- monoclinic Hf₂Zr₂S₇Se [No. 8]: GGA-PBEsol (remark: doubtful: the gap is so narrow that the bands may be inverted) conduction-band effective mass 0.21 m₀
- monoclinic AuCu₇O₄ [No. 12]: GGA-PBE calculated band gap 0.34 eV
- high tridymite (SiO₂), +1% biaxial strain in the (0001) plane: non-SCC DFTB (tight binding) volume per atom 16.4 A^3/atom; vs observed: unstrained SiO2 (P63/mmc): volume 15.23 Å³/atom (diffraction)
- orthorhombic Zn₃SiTe [No. 47]: DFT-LDA lattice parameter a 3.761 Å, b-axis length 4.760 Å, crystal density 5.703 g/cm³, mean nearest-neighbour distance 2.467 Å
- MnPtS2 [C2/m]: GGA-PBE volume per atom 18.2 A^3/atom
- trigonal Hf₂Zr₃S₇Se₃ [No. 156], -1.5% biaxial strain in the (0001) plane: rev-vdW-DF2 relative change in the (0001) interplanar spacing 0.641 %
- rhombohedral MnNiTi₂O₆ [No. 146]: r²SCAN (remark: not the ground state) largest local spin magnetic moment μ_spin 4.014 Bohr magnetons
- cubic Rh₂Bi [No. 225]: GGA-PBEsol density of states N(E) averaged over approximately E_F ± 0.2 eV 0.468 states/eV per atom, average v_F 6.305 10⁵ m/s, VRH shear modulus G 37.92 GPa, modulus of elasticity (Hill average) 105.2 GPa, elastic stiffness c11 204.3 GPa, elastic stiffness c12 130.9 GPa